{"formula": "CsCuNa2O2", "sg": "I4/mmm", "xc": "r²SCAN+rVV10", "theoretical density [g/cc]": 4.39, "ΔE vs. competing phases [meV per atom]": -8, "E_coh [eV/atom]": 3.39}
{"formula": "NbRbS3", "sg": "P6_3mc", "xc": "an independent-particle absorption spectrum (r²SCAN+rVV10, shifted to HSE06's gap)", "E(α = 1 μm⁻¹) [eV]": 1.50, "ε∞ (IPA)": 7.31, "variation of the optical absorption onset with polarisation [eV]": 0.30, "calculated offset of the absorption edge above Eg [eV]": 0.62}
{"formula": "tantalum dioxyfluoride (TaO2F)", "sg": "P4/mmm", "xc": "HSE06 hybrid DFT", "calculated lowest direct bandgap [eV]": 4.09, "theoretical density [g/cc]": 6.39, "experiment": "TaO2F (perovskite-type with empty A site, Pm-3m): band gap 4.1 eV (powder, diffuse reflectance)"}
{"formula": "P2ThY", "sg": "P4/mmm", "xc": "DFT (PBEsol)", "net magnetic moment μ [μB per atom]": 0.0}
{"formula": "AlI3Li2Te", "sg": "Cm", "xc": "r²SCAN+rVV10", "average volume per atom [Å³ per atom]": 34}
{"formula": "Ge3Pt4Zn5", "sg": "P-42m", "xc": "r²SCAN with the coupling to phonons", "r2SCAN Sommerfeld coefficient [mJ/(mol K²)]": 22.33}
{"formula": "Ag3As2K3", "sg": "R-3m", "xc": "r2SCAN meta-GGA", "me* [m₀]": 0.35}
{"formula": "scandium trialuminide (ScAl3)", "sg": "I4/mmm", "xc": "isotropic Eliashberg theory in r²SCAN", "r2SCAN-based critical temperature within the isotropic Migdal–Eliashberg formalism [K]": 0.0}